BaCaTi2O6 (space group R3m) / rigid-ion Morse (force field) (remark: doubtful) / longitudinal wave velocity of the polycrystalline aggregate: 7.658 km s⁻¹ / transverse acoustic velocity v_T in polycrystalline form: 4.353 km s⁻¹ / Debye temperature Θ_D from the average sound velocity: 626.5 K
rocksalt SnSe, [001] axis strained uniaxially by -1.5% / PBE / mean atomic volume: 27.4 Å^3/atom [experimental value: unstrained SnSe (Fm-3m): volume = 27.27 Å³/atom (diffraction)]
RbKCoF4 (space group P-1) / PBE+U / mean atomic volume: 16.9 Å^3/atom
Cd2TiSnO6 (space group R3) / HSE06 / calculated electronic band gap: 3.77 eV
ZrSnHf2Si2O12 (space group C2), -3% strain along the [010] axis, no transverse cell relaxation / LDA / strain-induced change in total energy: 5.900 meV per atom / uniaxial tensile stress (negative in compression): -2.744 GPa
B3Al2Sb5 (space group Imm2) / SevenNet-0 (machine-learned potential) / E_f: 0.25 eV per atom
fcc YH3 / AM05 / mean atomic volume: 8.3 Å^3/atom [experimental value: YH3 (P-3c1): volume = 9.57 Å³/atom (diffraction)]
TaNbTi2Si4 (space group Pmmm), P = 2.5 GPa / PBEsol / electronic density of states near the Fermi level (within about 0.2 eV): 0.542 states/eV per atom
BaSrNbO4 (space group I4mm) / PBE / electronic density of states near the Fermi level (within about 0.2 eV): 0.397 states/eV per atom
CoNiAl2 (space group Pmn21) / PET-OMat-S (machine-learned potential) / E_f: -0.32 eV per atom
SnSb2Se2Te2 (space group R-3m) / PET-OMat-S (machine-learned potential) / K_0: 47 GPa
Fe3Al (space group Fm-3m) / PBE (remark: without LO-TO splitting) / ω_max(Γ): 352 cm^-1